Simulation summary

According to HSE06+D3, C26H26O2N10S14 (space group No. 2) has an atomic volume of 12.2 A^3/atom. According to r2SCAN meta-GGA, perovskite RhBiO3 has a formation enthalpy of -1.07 eV per atom. At the r2SCAN meta-GGA level, Be4AlO4N (space group Imm2) shows an atomic volume of 7.6 A^3/atom. According to HSE06 hybrid DFT, Sn4Hf3Ni4Ac4F8 (space group No. 156) has a ρ of 8.95 g/cm^3 and a formation energy with respect to competing phases of 69 meV atom⁻¹. According to r2SCAN+rVV10, the bismuth aluminum oxide BiAl3O6 (space group No. 147) has a magnetization M of 0.00 Bohr magnetons per atom. At the r2SCAN+rVV10 level, the nickel molybdenum sulfide Ni2MoS5 (space group No. 156) (remark: the magnetic order is undecided) shows a highest magnetic moment on any atom of 0.24 Bohr magnetons, a volume magnetization μ0M of 0.02 T, a magnitude of the spin polarization at the Fermi level of 6 % and an E(lowest non-FM order) − E(FM) of -3 meV per magnetic atom. According to r2SCAN meta-GGA, the tungsten molybdenum manganese carbide WMo2MnC2 (space group No. 7) has a highest magnetic moment on any atom of 2.85 Bohr magnetons, a volume magnetization μ0M of 0.00 T, a magnitude of the spin polarization at the Fermi level of 0.00 % and an E(lowest non-FM order) − E(FM) of -43.6 meV per magnetic atom. At the r2SCAN meta-GGA level, CaAl2O4 (space group P21/m) shows an atomic volume of 10.3 A^3/atom. Measurements on CaAl2O4 (P21/c) find a volume of 12.76 Å³/atom (diffraction). According to r2SCAN meta-GGA, LaMo3N5 (space group P4/mmm) has a ρ of 7.51 g/cm^3, a formation energy with respect to competing phases of 106 meV atom⁻¹, an atomization energy per atom of 5.76 eV per atom and a total DOS at the Fermi energy of 0.30 per eV per atom. According to r2SCAN meta-GGA, the (10-11) Nb2RuBa2KO9 surface (space group No. 194) (remark: perhaps lowered by a distortion) has an E_surf of 1.31 J m-2. According to PBE0, the chromium fluoride CrF3 (space group No. 167) has a computed smallest direct band-gap energy Eg,dir of 6.02 eV, a ρ of 3.63 g/cm^3 and a formation energy with respect to competing phases of -206 meV atom⁻¹. Measurements on it find a density of 3.8 g/cm³ (rhombohedral). At the r2SCAN meta-GGA level, the manganese tungsten nitride Mn2WN3 (space group No. 8) shows a computed smallest direct band-gap energy Eg,dir of 0.82 eV. According to r2SCAN+rVV10, the silver beryllium tin sulfide Ag2Be2SnS5 (space group No. 9) has a ρ of 4.43 g/cm^3, a formation energy with respect to competing phases of 69 meV atom⁻¹ and an atomization energy per atom of 3.92 eV per atom. At the r2SCAN meta-GGA level, PtSr5C2S2 (space group No. 63) shows a magnetization M of 0.00 Bohr magnetons per atom. At the r2SCAN+rVV10 level, SnGeSiS6 (space group No. 2) shows a computed bandgap energy of 2.42 eV. According to r2SCAN meta-GGA, a (10-11)-oriented surface of zirconium titanium chromium germanide ZrTiCr2Ge2 (space group No. 189) has an E_surf of 1.87 J m-2. According to r2SCAN meta-GGA, MnPdBe intermetallic (space group No. 123) has a B0 of 130 GPa. At the r2SCAN+rVV10 level, PbO2 (space group Fm-3m) shows a shear modulus μ of 34 GPa and a modulus of elasticity in tension of 97 GPa. According to r2SCAN meta-GGA, a (010)-oriented surface of lutetium bismuth protactinium oxide LuBi2Pa3O12 (space group No. 12) has an E_surf of 0.90 J m-2. At the r2SCAN+rVV10 level, the (11-20) Ba2Sb2Te3 surface (space group No. 166) shows an E_surf of 0.43 J m-2. According to r2SCAN+rVV10, UReO6 (space group P4/mmm) has a formation enthalpy of -2.31 eV per atom. According to r2SCAN+rVV10, the cobalt ruthenium tungsten telluride CoRuWTe6 (space group No. 2) (remark: the magnetic order is undecided) has a highest magnetic moment on any atom of 1.11 Bohr magnetons, a volume magnetization μ0M of 0.06 T, a magnitude of the spin polarization at the Fermi level of 74 % and an E(lowest non-FM order) − E(FM) of 0.0 meV per magnetic atom. At the r2SCAN meta-GGA level, the magnesium zirconium sulfide MgZrS3 (space group No. 148) shows a shear modulus μ of 35 GPa and a modulus of elasticity in tension of 91 GPa. At the r2SCAN meta-GGA level, FrWCl7 (space group P-1) shows a computed smallest direct band-gap energy Eg,dir of 0.12 eV. At the r2SCAN meta-GGA level, Cr4Si3 (space group R-3) (no spin) shows a formation enthalpy of 0.05 eV per atom. At the r2SCAN meta-GGA level, GaBN2 (space group No. 122) shows a formation enthalpy of -0.78 eV per atom. According to r2SCAN meta-GGA, the lead yttrium zirconium oxide PbY2ZrO6 (space group No. 146) has a shear modulus μ of 51 GPa and a modulus of elasticity in tension of 136 GPa. According to r2SCAN meta-GGA, Mn3Ge7 (space group Im-3m) has a B0 of 90 GPa. At the r2SCAN meta-GGA level, Ba2K2OTe2 (space group No. 139) shows a shear modulus μ of 13 GPa and a modulus of elasticity in tension of 34 GPa. At the r2SCAN meta-GGA level, HfFeRh2 intermetallic (space group No. 139) shows a formation enthalpy of -0.58 eV per atom. At the r2SCAN+rVV10 level, CrHfO5 (space group C2/m) shows a magnetization M of 0.00 Bohr magnetons per atom. At the r2SCAN meta-GGA level, Nb3W3Mn7 intermetallic (space group No. 160) shows a magnetization M of 0.00 Bohr magnetons per atom.